DFT results

| formula | space group | case | expt. | functional | remark | result |
|---|---|---|---|---|---|---|
| GaFe6Ge2 | P-62m, #189 | - | - | MACE-MPA-0 (machine-learned potential) | - | enthalpy of formation -0.05 eV per atom |
| C2H6Cl5SeTa | Cmc21 | - | - | ωB97X | - | calculated energy band gap 8.15 eV |
| WYN3 | C2/c, #15 | external pressure of 7.5 GPa | - | hybrid DFT (HSE06) | - | distance from tungsten to the furthest atom in its first coordination sphere 1.912 Å; volumetric change -10.47 % |
| EuMg5 | P6/mmm | - | - | DFT (PBEsol) | - | net spin moment 1.20 μB/atom |
| NiPdBa2Sb2 | P-6m2, #187 | - | - | DFT (PBEsol) | - | lattice constant a 4.466 Å; unit-cell edge length c 9.771 Å; crystal density 6.723 g cm⁻³; mean NN distance 2.898 Å; min. Pd–1NN distance 2.578 Å; distance from palladium to the furthest atom in its first coordination sphere 2.578 Å |
| AgLa2As2O | C2/m, #12 | - | - | hybrid DFT (HSE06) | - | calculated energy band gap 0.47 eV |
| AgMg2O6I | R3, #146 | ordering with R3 symmetry, 62% of pairs unlike | - | SevenNet-0 (machine-learned potential) | - | enthalpy of formation -1.23 eV per atom |
| HfPbSe3 | Amm2, #38 | - | - | CAM-B3LYP | - | calculated energy band gap 3.16 eV |
| TlAg2CsSe2 | P-3m1, #164 | - | - | DFT (r2SCAN) | without LO-TO splitting | ω_max(Γ) 145 cm-1 |
| LiHTe | Pmc21 | +2.25% biaxial strain in the (100) plane, other dimensions held | - | MACE-MPA-0 (machine-learned potential) | - | energy difference ΔE with respect to the unstrained lattice 1.790 meV per atom; mean biaxial stress (tension positive) 0.496 GPa |
| CuZnF5 | C2/m | - | - | DFT (PBEsol) | - | enthalpy of formation -1.65 eV per atom |
| Nb2C | P-3m1, #164 | +2.25% isotropic strain within the (10-10) plane | - | MACE-MPA-0 (machine-learned potential) | - | energy difference ΔE with respect to the unstrained lattice 8.488 meV per atom; mean biaxial stress (tension positive) 3.024 GPa |
| Sn3NiEu | I4mm, #107 | +1.6% isotropic strain within the (001) plane | - | DFT (PBEsol) | - | DOS within ~0.2 eV of E_F 0.675 states/eV per atom; spin polarization near the Fermi level 45.98 %; highest spin magnetic moment among all atomic sites 6.567 μB; energy difference ΔE with respect to the unstrained lattice 4.047 meV per atom; mean biaxial stress (tension positive) 1.711 GPa |
| ScMg3Te4 | Cmmm, #65 | - | - | OFR2 | doubtful: it includes the strain energy of another functional's geometry | enthalpy of formation -0.94 eV per atom |
| NbB12 | Fm-3m, #225 | - | - | DFT (PBEsol) | - | enthalpy of formation -0.04 eV per atom |
| GeBi2S2Te2 | Pmm2 | at 0.5 GPa | - | DFT (PBEsol) | - | cell volume per atom 28.9 Å³/atom |
| Ca3Ga3Si2SbO14 | P321 | - | - | DFT (r2SCAN) | - | enthalpy of formation -2.72 eV per atom |
| TiCu5 | F-43m | - | - | DFT (r2SCAN) | - | DOS within ~0.2 eV of E_F 0.668 states/eV per atom |
| RbMgCuTe2 | I-4m2 | - | - | DFT (r2SCAN) | - | electron effective mass 0.20 m_0 |
| VSiC2 | P3m1, #156 | - | - | MACE-MPA-0 (machine-learned potential) | - | elastic stiffness coefficient c44 64.51 GPa; VRH Poisson's ratio 0.312; speed of sound (longitudinal, polycrystalline) 8.320 km/s; aggregate shear-wave velocity V_S 4.351 km/s; elastic-constant Debye temperature T_D 650.6 K |
| InGaB2N4 | P3m1 | - | - | DFT (r2SCAN) | - | cell volume per atom 9.5 Å³/atom |
| C22H15I2O6P | P1, #1 | - | - | SevenNet-0+D3(BJ) (machine-learned potential) | - | B_0 13 GPa |
| Zr6Co4AgAu | I4/mmm | -0.5% uniaxial strain along [001] | - | DFT (r2SCAN) | - | mean lateral strain ε_lat 0.240 % |
| BiInNaCs | R3m, #160 | - | - | HSE12 | - | calculated minimum direct band gap 1.081 eV; hole eff. mass (directional harmonic avg.) 0.358 m_0 |
| VMoNi8 | P4/m | - | - | r2SCAN+rVV10 | - | cell volume per atom 11.0 Å³/atom |
| N-Nb2O5 | - | +3% isotropic strain within the (100) plane | - | DFT (LDA) | - | hole eff. mass (directional harmonic avg.) 8.346 m_0 |
| Al2Co3Ti | P4/mmm, #123 | - | - | PBEsol+DMFT | - | calculated energy band gap 0.00 eV |
| PbFe7 | I4/mmm, #139 | - | - | MACE-MPA-0 (machine-learned potential) | - | B_0 152 GPa |
| Cu4PdAg3Hf4 | Pmm2, #25 | - | - | PET-MAD-S 1.6 (machine-learned potential) | - | cell volume per atom 16.6 Å³/atom |
| Cu3AgNi | Cm, #8 | - | - | DFT (PBEsol) | - | lattice constant a 8.661 Å; unit-cell parameter b 2.638 Å; unit-cell edge length c 6.341 Å; crystal density 9.747 g cm⁻³; mean NN distance 2.485 Å; angle β between the conventional lattice vectors a and c 122.8 degrees |
| C2Cl4N3P | Cmcm, #63 | - | - | PET-MAD-S 1.6+D3(BJ) (machine-learned potential) | - | cell volume per atom 19.3 Å³/atom |
| LaSO | Cmce, #64 | -2.4% isotropic strain within the (010) plane | unstrained LaSO (Cmce): band gap 2.56 eV (powder, diffuse reflectance) | PBE0@PBE | - | calculated energy band gap 3.42 eV |